DFT results

crystal & space group & case & measured & method & remark & highest Γ-point phonon frequency [cm⁻¹] \\
\hline
Mg3Sb2 & P-3m1 & - & - & PBEsol & without LO-TO splitting & 246 \\
ilmenite-type magnesium metasilicate & - & (0001)-plane biaxial strain: +3%, cell clamped out of plane & unstrained MgSiO3 (R-3): highest zone-centre phonon = 802 cm⁻¹ (powder, 293 K, Raman spectroscopy) & PBEsol & without LO-TO splitting & 728 \\
HfTiC2 & P4/mmm & - & - & PBEsol & without LO-TO splitting & 660 \\
CSi3 & No. 156 & +0.5% [0001] uniaxial strain & - & PBE & without LO-TO splitting & 690 \\